monoclinic AgKIn₂O₂ [Cm]
functional: r²SCAN
⟨d⟩ from the Ag site to its 3 NNs: 2.840 Å

monoclinic PbGe₂Br₆ [C2/m]
functional: rSCAN
calculated minimum direct band gap: 2.543 eV

urea phase IV (CH₄N₂O), pressure: 2 GPa
functional: rVV10
lowest Γ-point phonon frequency excluding acoustic modes (imaginary reported as negative): 96.77 cm⁻¹

monoclinic Na₂Li₂MgZnTe₄ [Cm]
functional: HSE06
unit-cell parameter a: 17.21 Å
lattice parameter b: 4.534 Å
cell length c: 7.870 Å
mass density: 4.010 g cm⁻³
⟨d_NN⟩: 2.797 Å
conventional-cell β: 117.1 deg

SrCuTeF [P4/nmm]
functional: HSE06
atomic volume: 21.0 Å³ per atom

Ba3GeO5 [P-43m]
functional: r²SCAN
average electron effective mass: 0.41 m₀

rhombohedral C₃H₁₂AlN [R3m], at the lattice parameters of C₃H₁₂GaN
functional: r2SCAN+D3(BJ)
average electron effective mass: 1.60 m₀

rhombohedral In₄BNP₄ [R3m], -2.4% [0001] uniaxial strain
functional: PET-OMat-S+D3(BJ) (machine-learned potential)
E(ε) − E(0): 5.549 meV per atom
uniaxial stress (+ tensile, − compressive): -3.592 GPa

rhombohedral MgSc₂HfO₆ [R-3]
functional: r2SCAN0
calculated minimum direct band gap: 7.718 eV

cubic CsPbBr₃ [Pm-3m], +1% [110] uniaxial strain
functional: PBEsol
atomic volume: 40.7 Å³ per atom
measured: unstrained CsPbBr3 (Pm-3m): volume = 40.45 Å³/atom (diffraction)

cubic Ba₂AsTaO₆ [Fm-3m]
functional: r²SCAN
strong-absorption onset (α = 10 μm⁻¹): 3.142 eV
reflectivity at 589 nm: 19.11 %
refractive index at 589 nm: 2.553
absorption index k at 589 nm: 0.000
refractive index at 193 nm: 1.955
absorption index k at 193 nm: 1.450

orthorhombic CdHg₂ZnO₄ [Cmmm]
functional: PBEsol
ΔH_f: -0.67 eV per atom

monoclinic TaNbN₂ [Cm], pressure: 3 GPa
functional: r²SCAN
electronic density of states near the Fermi level (within about 0.2 eV): 0.245 states/eV per atom

tetragonal ScCoC [P4₂/mmc], AFM, alternating (110) planes
functional: r2SCAN-L
electronic density of states near the Fermi level (within about 0.4 eV): 0.530 states/eV per atom

monoclinic C₂H₆Ca [P2₁/c]
functional: rVV10
atomic volume: 9.2 Å³ per atom

monoclinic Y₂CoIr₂Ni [C2/m]
functional: MACE-MPA-0 (machine-learned potential)
lowest Γ-point phonon frequency excluding acoustic modes (imaginary reported as negative): 83.88 cm⁻¹

monoclinic C₂I₄O₂Pt₂ [C2/c], -0.8% isotropic strain within the (010) plane
functional: rVV10
remark: doubtful
average electron effective mass: 1.39 m₀

rhombohedral CaBi₂NbO₆ [R3]
functional: MS2
electronic density of states near the Fermi level (within about 0.2 eV): 0.214 states/eV per atom

In4BP4Sb [Imm2]
functional: HSE06
calculated energy band gap: 0.00 eV

tetragonal ScTaBi [I4/mmm]
functional: PET-OMAD-S (machine-learned potential)
remark: without LO-TO splitting
top zone-centre optical mode: 243 cm⁻¹

monoclinic SrLi₂Y₃S₆ [C2/m]
functional: PBEsol
electronic density of states near the Fermi level (within about 0.4 eV): 0.224 states/eV per atom
arithmetic mean of the Voigt and Reuss shear moduli: 36.91 GPa
Hill-averaged Young's modulus: 91.63 GPa
ν_H: 0.241
speed of sound (longitudinal, polycrystalline): 5.433 km s⁻¹
polycrystalline shear wave velocity: 3.173 km s⁻¹

tetragonal Ti₅CuAl₄ [P4/mmm]
functional: LDA
remark: doubtful: it includes the strain energy of another functional's geometry
ΔH_f: -0.35 eV per atom

monoclinic Sn₂SeTe [Cm], -0.5% [100] uniaxial strain
functional: B3LYP
calculated minimum direct band gap: 1.643 eV

cubic CoNi₃Se₄ [P-43m]
functional: PBEsol
atomic volume: 17.7 Å³ per atom

hexagonal FeCoZn [P6₃/mmc], at the lattice parameters of FeCoSi
functional: TM
electronic density of states near the Fermi level (within about 0.2 eV): 0.820 states/eV per atom
spin polarisation near the Fermi level: -49.17 %
largest atomic spin magnetic moment: 2.491 μ_B

Co2Pd2SbAs [P4mm]
functional: vdW-DF-cx
electronic density of states near the Fermi level (within about 0.2 eV): 0.209 states/eV per atom

hexagonal TiVInC [P6₃mc]
functional: PBEsol
ΔH_f: -0.60 eV per atom

tetragonal AgCu₂Cl₄ [P-42m], pressure: 2 GPa
functional: r²SCAN
(V − V_0)/V_0: -6.823 %

TiTa3C3Si [R3m]
functional: SG4
electronic density of states near the Fermi level (within about 0.2 eV): 0.456 states/eV per atom

tetragonal FeAlSn [I4mm], +2.25% isotropic strain within the (001) plane
functional: LAK
remark: doubtful
atomic volume: 17.4 Å³ per atom

orthorhombic Mg₂C₃ [Pnnm], pressure: 12 GPa
functional: HSE06
average electron effective mass: 0.43 m₀

cubic NiZn₇ [Fm-3m], -3.6% isotropic strain within the (111) plane
functional: PET-OMAD-S (machine-learned potential)
atomic volume: 12.6 Å³ per atom